Crystal, Symmetry, Case, Method, Remark, Result, lab value
Ta2W2Ir, I4/mmm, -, HSE06 hybrid DFT, without LO-TO splitting, maximum zone-center phonon frequency (no LO-TO splitting) 207 cm⁻¹, -
Ta4CN3, "Pmm2, orthorhombic", -, DFT (PBEsol), -, volume per atom 10.8 Å³ per atom, -
Be4Se3O, "P-43m, cubic", -, N12, without LO-TO splitting, maximum zone-center phonon frequency (no LO-TO splitting) 669 cm⁻¹, -
hafnium tin sulfide (Hf2SnS6), "C2/m, monoclinic", -, rVV10, -, volume per atom 23.3 Å³ per atom, -
RbK3Zn2As2H2, Pm, -, DFT (PBEsol), without LO-TO splitting, maximum zone-center phonon frequency (no LO-TO splitting) 1309 cm⁻¹, -
Al7As2Sb5, R3m, -, MS-B86bl, -, average electron effective mass 0.14 mₑ, -
lithium thallium chloride (LiTlCl2), "Cmcm, orthorhombic", -, SevenNet-l3i5 (machine-learned potential), without LO-TO splitting, maximum zone-center phonon frequency (no LO-TO splitting) 373 cm⁻¹, -
strontium magnesium germanide (SrMgGe), "Pnma, orthorhombic", -, PET-OMAD-S (machine-learned potential), -, shear modulus (VRH average) 31.60 GPa; E_Hill 75.21 GPa; Poisson's ratio (Voigt–Reuss–Hill average) 0.190; polycrystalline longitudinal sound velocity 4.507 km/s; polycrystalline shear wave velocity 2.787 km/s; elastic Debye temperature θD 312.5 K, -
PbHg2TeSSe, P21, -, r2SCAN meta-GGA, -, mean electronic dielectric constant ε∞ 9.565; directionally averaged long-wavelength refractive index 3.093, -
titanium bismuth oxide (Ti2Bi5O12), "C2/m, monoclinic", -, r2SCAN meta-GGA, -, computed bandgap 0.00 eV, -
Cd2HgSe3, Cmc21, -, PET-OMAD-S (machine-learned potential), -, "average lattice thermal conductivity at 300 K 1.102 W m-1 K-1; mean phonon thermal conductivity κph at 300 K, excluding phonon-isotope scattering 1.107 W m-1 K-1", -
Cu3Au-type PtCu3, -, "(001) biaxial strain, ε = -1.2%", r2SCAN-L, -, volume per atom 12.7 Å³ per atom, -
gallium indium nitride (GaIn4N5), "Imm2, orthorhombic", -, r2SCAN+D3(BJ)-ATM, doubtful: the gap is so narrow that the bands may be crossed or inverted, computed bandgap 0.14 eV, "Ga0.2In0.8N (alloy, P63mc): band gap 0.98 eV (film, 10 K, photoluminescence)"
NaAg2BiBr4Cl2, P1, -, r2SCAN meta-GGA, -, volume per atom 28.9 Å³ per atom, -
erbium bismuth telluride (Er2BiTe), "R-3m, rhombohedral", lattice parameters set to Y2BiTe values, WC, -, average DOS within approximately ±0.2 eV of the Fermi level 9.012 states/eV per atom; ⟨vF⟩ 0.198 10⁵ m/s; DOS spin polarization near EF -98.59 %; maximum site-projected spin moment 2.437 μB, -
HfZrS2Te2, Cm, +1% biaxial strain in the (100) plane, HSE06+D3(BJ), -, computed Eg^dir 0.701 eV; E_strained − E_unstrained 1.779 meV atom⁻¹; mean in-plane normal stress in the tension-positive convention 1.191 GPa, -